DFT results

## CaBiBr2 [P-3m1]
r2SCAN+rVV10 results
average volume per atom: 34.0 Å^3/atom

## RbFeF4 [Pbcm]
r2SCAN+U results
density ρ: 3.93 g/cm3
formation energy with respect to competing phases: -12 meV atom⁻¹

## ScPdIn [P-62m]
DFT (r2SCAN) results
average volume per atom: 19.3 Å^3/atom

## Ba2CuO2Br [R-3m]
DFT (r2SCAN) results
average volume per atom: 26.1 Å^3/atom
measured: volume 25.94 Å³/atom (diffraction)

## LiMnVO4 [Pc]
r2SCAN+U results
average volume per atom: 13.8 Å^3/atom
measured: LiMnVO4 (Cmcm): volume 11.45 Å³/atom (297 K, diffraction)

## VMoNF5 [Pc]
r2SCAN+rVV10 results
magnetic moment: 0.38 μB/atom

## RbKBe2O3 [Pnma]
r2SCAN+rVV10 results
calculated VBM–CBM gap: 2.68 eV

## K2MnVF6 [Fm-3m]
DFT-PBE results
enthalpy of formation: -2.60 eV atom⁻¹